Calculated properties

| crystal | symmetry | theory | calculated Eg (with SOC) [eV] | expt. |
|---|---|---|---|---|
| SSe3Sn4 | P2/c | HSE06 | 0.10 | SSe3Sn4 (alloy, Pnma): band gap = 0.99 eV (77 K) |
| AuZnAl | Fddd | r²SCAN | 0.00 | - |
| Bi2CoY5 | Pnma | r²SCAN+rVV10 | 0.00 | - |
| Au4Ba3Ge4 | Immm | r²SCAN | 0.00 | - |